Simulation summary

When BaSbO3 (space group R-3) (-0.75% biaxial strain in the (11-20) plane) is calculated with SevenNet-0 (machine-learned potential), the strain energy per atom is 1.047 meV atom⁻¹ and the average of the two in-plane principal stresses (tension taken as positive) is -1.406 GPa.
When RbGeSbBr₆ (space group P312, No. 149) (+2% uniaxial strain parallel to [0001]) is calculated with HSE06, the computed lowest direct band-gap energy E_dir is 3.486 eV.
When B20 NiSi (-1% (001) biaxial strain) is calculated with PBEsol, the frequency of the lowest Γ-point optical mode (negative values denote imaginary frequencies) is 103.9 1/cm.
When the iron cobalt boride FeCoB (space group Ima2, No. 46) is calculated with SCAN (remark: doubtful: it includes the strain energy of another functional's geometry), the ΔHf is -0.3 eV atom⁻¹.
When Mg₂YRu₂ intermetallic (space group I4/mmm, No. 139) is calculated with r2SCAN, the mean density of states in a window of roughly ±0.2 eV centred on EF is 0.665 states/eV per atom, the spin polarization around the Fermi energy is -54.55 % and the highest spin magnetic moment among all atomic sites is 1.022 μB.
We ran HSE06 on B3AlP3As (space group Amm2) (at 1.5 GPa) and found that its computed bandgap is 0.4 eV.
We ran HSE06 on MgCd3S3Se (space group P3m1) (at 1 GPa) and found that its average volume per atom is 25 Å^3/atom.
When the chromium titanium tantalum carbide CrTiTaC₃ (space group Imm2, No. 44) is calculated with r2SCAN, the mean density of states in a window of roughly ±0.4 eV centred on EF is 0.301 states/eV per atom, the spin polarization around the Fermi energy is 36.48 %, the highest Gamma-point phonon wavenumber of the calculated cell is 782.0 1/cm and the highest spin magnetic moment among all atomic sites is 2.236 μB.
When HfSe2 (space group R-3m) (-3% biaxial strain in the (0001) plane) is calculated with r2SCAN+D3(BJ), the strain energy per atom is 22.87 meV atom⁻¹ and the average of the two in-plane principal stresses (tension taken as positive) is -4.921 GPa.
When HfGe₂TiO₈ (space group Cmmm, No. 65) is calculated with DD-PBE0, the computed lowest direct band-gap energy E_dir is 3.222 eV.
When Hf2CCd (space group R3m) is calculated with MACE-MPA-0 (machine-learned potential), the bulk elastic modulus is 110 GPa.
When CsHO (space group Cmc2₁, No. 36) is calculated with HSE06, the frequency of the lowest Γ-point optical mode (negative values denote imaginary frequencies) is 42.72 1/cm.
We ran PBEsol on Mn2AlGe (space group I4mm) (+1% uniaxial strain along [110]) and found that its average Fermi velocity is 1.998 10⁵ m/s, its strain energy per atom is 1.025 meV atom⁻¹ and its uniaxial tensile stress (negative in compression) is 2.514 GPa.
When TiNbGa2As2 (space group P4mm) is calculated with SevenNet-0 (machine-learned potential), the ΔHf is -0.5 eV atom⁻¹.
We ran BEEF-vdW on Rb2TlKH4 (space group Cmmm) (remark: without LO-TO splitting) and found that its highest Γ-point phonon frequency is 764 1/cm.
We ran PBEsol on RuRh₂Pt intermetallic (space group I4̄m2, No. 119) (+0.5% uniaxial strain parallel to [001]) (remark: without LO-TO splitting) and found that its highest Γ-point phonon frequency is 220 1/cm.
We ran GAM on Y2CuSn (space group P4/mmm) (on the lattice of Y2AgSn) (remark: doubtful: it relaxed to a cell whose proportions differ from the given one's by over 8%) and found that its mean density of states in a window of roughly ±0.2 eV centred on EF is 0.833 states/eV per atom, its average Fermi velocity is 3.263 10⁵ m/s, its directionally averaged bare plasma frequency is 3.459 eV, its bare in-plane plasma frequency ωp,ab is 3.572 eV, its unscreened plasma frequency along c is 3.223 eV and its direction-averaged resistivity scaling figure of merit (ρ0λ) is 17.20 10⁻¹⁶ Ω m².
When Ta2AlW6Ti3 (space group Imm2) is calculated with vdW-DF (remark: doubtful: it includes the strain energy of another functional's geometry), the ΔHf is 0.0 eV atom⁻¹.
When the lanthanum yttrium lutetium oxide La₂YLuO₆ (space group P2₁/c, No. 14) is calculated with r2SCAN+D3(BJ)-ATM (remark: doubtful: it includes the strain energy of another functional's geometry), the ΔHf is -3.8 eV atom⁻¹.
When Hf3SnC (space group Pm-3m) is calculated with PET-OMat-S (machine-learned potential), the polycrystalline longitudinal sound velocity is 3.893 km/s, the transverse wave speed cT in a polycrystalline solid is 1.695 km/s and the Debye temperature from elastic constants is 215.9 K.
We ran PBEsol on SnGe6Si (space group I-4) (+3% biaxial strain in the (001) plane) and found that its strain energy per atom is 14.57 meV atom⁻¹ and its average of the two in-plane principal stresses (tension taken as positive) is 3.151 GPa.
When Bi-I (-0.8% (112̄0) biaxial strain) is calculated with r2SCAN, the mean density of states in a window of roughly ±0.2 eV centred on EF is 0.070 states/eV per atom, the strain energy per atom is 0.703 meV atom⁻¹ and the average of the two in-plane principal stresses (tension taken as positive) is -0.411 GPa.
We ran B1WC on ordered KI₁.₅Br₀.₅ (space group C2/m, No. 12) and found that its computed bandgap is 2.9 eV.
We ran r2SCAN on the lutetium cobalt iridium germanide LuCoIrGe₂ (space group I4̄m2, No. 119) (-0.75% (001) biaxial strain) and found that its mean density of states in a window of roughly ±0.2 eV centred on EF is 0.347 states/eV per atom, its strain energy per atom is 1.597 meV atom⁻¹ and its average of the two in-plane principal stresses (tension taken as positive) is -2.138 GPa.
When AlBN₂ (space group R3m, No. 160) (-0.8% uniaxial strain parallel to [0001]) is calculated with PBEsol, the average volume per atom is 8 Å^3/atom.
We ran HSE06 on rhombohedral perovskite NbKO₃ (-1% (0001) biaxial strain) and found that its computed bandgap is 3.5 eV.
When Zn₃SnSe₂Te₂ (space group Amm2, No. 38) is calculated with PBEsol, the ΔHf is -0.4 eV atom⁻¹.
When VTaHf₂S₄Se₄ (space group C2/m, No. 12) is calculated with PBEsol+DMFT, the largest lasting magnetic moment of any d shell in the paramagnetic regime is 1.961 μB, the max. instantaneous d moment is 2.385 μB and the quasiparticle mass renormalization is 3.536.
When Mg2CdZn3O6 (space group P3m1) (+1.6% biaxial strain in the (10-10) plane) is calculated with LDA, the strain energy per atom is 5.254 meV atom⁻¹ and the average of the two in-plane principal stresses (tension taken as positive) is 5.292 GPa.
When the copper gallium iodide CuGaI₄ (space group I4̄, No. 82) (at 2 gigapascals) is calculated with HSE06, the average volume per atom is 34 Å^3/atom. Experiment gives CuGaI4 (I-4) at ambient pressure a volume of 35.91 Å³/atom (diffraction).
We ran MACE-MPA-0 (machine-learned potential) on SnSc₂GeO₇ (space group Cm, No. 8) (remark: doubtful: the cell and its end members may not have kept one structure) and found that its ΔE_mix vs. C2/m Sc₂Ge₂O₇ and C2/m Sc₂Sn₂O₇ is -0.919 meV atom⁻¹.
When NbCu₃SeTe₃ (space group R3m, No. 160) is calculated with HLE17, the directional harmonic mean hole mass ⟨1/mh*⟩⁻¹ is 0.512 mₑ.